| formula | symmetry | case | theory | remark | result | measured |
|---|---|---|---|---|---|---|
| LaYO3 | P3m1 | (10-10)-plane biaxial strain: +3% | PBE | - | theoretical Eg (direct) 4.370 eV | - |
| ordered Sc0.5In0.5N | R-3m | -4.5% uniaxial strain parallel to [0001] | HSE03 | - | theoretical Eg (direct) 3.604 eV | - |
| Zr6MnTe2 | P-62m | -3% biaxial strain in the (10-10) plane | PBE | - | V/N 20.7 Å^3/atom | - |
| TaSnSe4 | - | sheet | LDA | doubtful: it includes the strain energy of another functional's geometry | formation energy per atom -0.48 eV per atom | - |
| θ-TaN | - | - | PBE | - | density of states N(E) averaged over approximately EF ± 0.2 eV 0.032 states/eV per atom | - |
| ordered SnW0.5Mo0.5Se4 | Imm2 | +2.4% uniaxial strain parallel to [001] | r2SCAN+rVV10 | - | theoretical VBM–CBM gap 0.00 eV | - |
| Ag2In | Cm | +2.4% biaxial strain in the (001) plane | LDA | doubtful | strain energy Es -19.48 meV/atom; mean in-plane stress (negative in compression) -0.189 GPa | - |
| SiO2 | I4_1/amd | (100)-plane biaxial strain: +4.5% | PBEsol | - | c lattice constant 8.852 angstrom; ρ_calc 3.606 g/cm3; average nearest-neighbor distance 1.764 angstrom; shortest Si nearest-neighbour distance 1.763 angstrom; longest Si bond length in the first coordination shell 1.869 angstrom; (100) out-of-plane strain -2.370 % | unstrained SiO2 (amorphous, fused quartz fiber): density 2.2 g/cm³ |
| EuGaAl3 | I-4m2 | (001)-plane biaxial strain: +2% | PBEsol | - | largest atomic spin magnetic moment 6.542 Bohr magnetons; strain energy Es 4.393 meV/atom; mean in-plane stress (negative in compression) 1.706 GPa | - |
| hexagonal WSi2 | P6_222 | - | PBE | - | V/N 13.6 Å^3/atom | WSi2 (I4/mmm): volume 13.48 Å³/atom (diffraction) |
| beta-PtO2 | Pnnm | (001)-plane biaxial strain: -1.2% | PBE | - | length of lattice vector a 4.492 angstrom; length of lattice vector b 4.540 angstrom; c lattice constant 3.206 angstrom; ρ_calc 11.53 g/cm3; average nearest-neighbor distance 2.015 angstrom; shortest Pt nearest-neighbour distance 2.015 angstrom | PtO2 (Pnnm): a = 4.484, b = 4.539, c = 3.136 Å (experimental value quoted from Range et al. 1987, on the paper's own axes); unstrained PtO2 (phase not stated): density 10200 kg/m³ (298 K) |
| GeSiO4 | I-4 | -3% uniaxial strain along [100], other dimensions held | PBEsol | doubtful | mh* (harmonic average over directions) 6.264 m_0 | - |
| ordered Mg0.75Zn0.25O | Pmmm | shear strain of +3.38% between the [001] and [100] directions | HSE06@PBE | - | theoretical Eg (direct) 5.086 eV | - |
| ZnSeO4 | P2/c | - | PBE | - | ⟨dNN⟩ (Se site, 6-fold coordination) 1.860 angstrom | - |
| W2MoO9 | Cmmm | - | PBE | - | theoretical VBM–CBM gap 0.27 eV | - |
| KScSn2O6 | Amm2 | - | HSE03 | - | theoretical Eg (direct) 3.548 eV | - |